Simulation summary

* MgZn3S2Te2 (R3m): OFR2 directionally averaged hole effective mass (harmonic mean) 0.354 mₑ
* NiSnF6 (R-3): PBEsol atomic volume 13.0 A^3/atom; vs expt.: volume = 13.18 Å³/atom (diffraction)
* AlNbO4 (Cmmm): PBEsol shear sound speed (polycrystalline) 4.904 km s⁻¹, θD from the mean sound velocity 746.3 K
* SnPtS2Se2 (P-3m1), +2% (0001) biaxial strain, out-of-plane dimension fixed: r2SCAN+rVV10 strain energy 9.873 meV atom⁻¹, mean in-plane normal stress in the tension-positive convention 3.457 GPa
* PdCoO2 delafossite: AM05 atomic volume 10.1 A^3/atom
* cubic antiperovskite Ca3GeO, at p = 8 GPa: r2SCAN lowest ω_opt(Γ) (< 0 if imaginary) 131.5 1/cm
* Zr2MoAg (P4/mmm): SevenNet-l3i5 (machine-learned potential) (remark: doubtful: it relaxed to a cell whose proportions differ from the given one's by over 8%) elastic stiffness constant C44 25.56 GPa, Hill-averaged Poisson ratio 0.407, longitudinal wave speed cL in a polycrystal 4.240 km s⁻¹, shear sound speed (polycrystalline) 1.678 km s⁻¹, θD from the mean sound velocity 208.6 K
* TlBiF6 (R-3m): r2SCAN0 theoretical Eg^dir 4.259 eV